Simulation summary

With rev-vdW-DF2, we obtain for monoclinic Se (C2/c) an average volume per atom of 28 Å³ per atom. In the lab, Se (P21/c) shows a volume of 29.81 Å³/atom (299 K, diffraction).
With DFT (r2SCAN), we obtain for triclinic CoAu2Sn4 intermetallic (P-1) an average volume per atom of 22 Å³ per atom.
With PET-MAD-S 1.6+D3(BJ) (machine-learned potential), we obtain for monoclinic GaAl4BP6 (Cm) an average volume per atom of 19 Å³ per atom.
With DFT (r2SCAN), we obtain for rhombohedral sodium indium rhodium selenide (Na4InRh3Se8) (R-3m) an average volume per atom of 21 Å³ per atom.
With DFT (r2SCAN), we obtain for triclinic Ag4Tl4S6TeSe (P1) an average volume per atom of 27 Å³ per atom.
Calculations on Cs2K2CdP2 (R-3m) with DFT (r2SCAN) yield an average volume per atom of 41 Å³ per atom.
With DFT (PBEsol), we obtain for orthorhombic calcium platinum oxide (Ca2PtO4) (Pbam) an average volume per atom of 12 Å³ per atom.
With DFT (r2SCAN), we obtain for rhombohedral Mn2Fe4Co intermetallic (R3m) an average volume per atom of 13 Å³ per atom.
With DFT (PBEsol), we obtain for monoclinic barium copper antimonide (Ba3Cu4Sb4) (C2/m) an average volume per atom of 26 Å³ per atom.
Calculations on tetragonal La2PoTe (P4/mmm) with PET-MAD-S 1.6 (machine-learned potential) yield an average volume per atom of 35 Å³ per atom.
Calculations on monoclinic calcium zinc cadmium arsenide (Ca2ZnCdAs2) (P2/m) with DFT (PBEsol) yield an average volume per atom of 24 Å³ per atom.
With r2SCAN+D3(BJ)-ATM, we obtain for tetragonal ruthenium niobium oxide (RuNbO4) (P-421m) an average volume per atom of 11 Å³ per atom.
With DFT (r2SCAN), we obtain for CrPt5 (P-62m) an average volume per atom of 15 Å³ per atom.
Calculations on alpha-Ta with SevenNet-0 (machine-learned potential) yield an average volume per atom of 18 Å³ per atom. Measurements on Ta (Im-3m) find a volume of 18.06 Å³/atom (diffraction).
With PET-OMat-S (machine-learned potential), we obtain for orthorhombic niobium iron germanide (NbFeGe) (Pnma) an average volume per atom of 14 Å³ per atom.
With PET-OMat-S (machine-learned potential), we obtain for tetragonal CoAgAl2 intermetallic (I-4m2) an average volume per atom of 14 Å³ per atom.
With MACE-MPA-0 (machine-learned potential), we obtain for tetragonal barium copper arsenide (BaCuAs) (I41md) an average volume per atom of 26 Å³ per atom.
With DFT (PBEsol), we obtain for orthorhombic manganese rhodium phosphide (MnRhP) (Pnma) an average volume per atom of 13 Å³ per atom.
Calculations on tetragonal Zr6In4AlGa intermetallic (I4/mmm) with HISS yield an average volume per atom of 21 Å³ per atom.
With PET-OMat-S (machine-learned potential), we obtain for AgCuAsO4 (I-4) an average volume per atom of 14 Å³ per atom.
Calculations on rhombohedral CaCu3Si3GeO12 (R-3) with MACE-MPA-0 (machine-learned potential) yield an average volume per atom of 9 Å³ per atom.
Calculations on monoclinic palladium cobalt tantalum selenide (PdCo2Ta4Se12) (C2/m) with rVV10 yield an average volume per atom of 22 Å³ per atom.
Calculations on La5Bi4Sb (Immm) with MACE-MPA-0 (machine-learned potential) yield an average volume per atom of 37 Å³ per atom.
Calculations on VRh (P4/mmm) with r2SCAN+rVV10 yield an average volume per atom of 13 Å³ per atom. In experiments on it, the volume is 13.58 Å³/atom (diffraction).